Simulation summary

Calculations on ScYBN3 [C2/m, No. 12] with optB88-vdW (remark: doubtful) yield an effective mass of electrons of 0.33 m_e. When In9Co2K (P6/mmm) is measured, a = 8.791, c = 4.236 Å (293 K, diffraction). Calculations on In9Co2K [P6/mmm, No. 191] with DFT-PBEsol yield an a-axis length of 8.703 Å, a c-axis lattice parameter of 4.173 Å, a crystal density of 7.221 g/cm³ and a mean nearest-neighbour distance of 2.763 Å. With DFT-PBE, we obtain for Sn2Rb2O3 [R-3m, No. 166] (in the unit cell of K2Sn2O3) an effective mass of electrons of 0.27 m_e. With DFT-PBE, we obtain for Ga2InScO6 [R3, No. 146] (-1.5% isotropic strain within the (0001) plane) an ε⊥ (normal to the (0001) plane) of 1.256 %.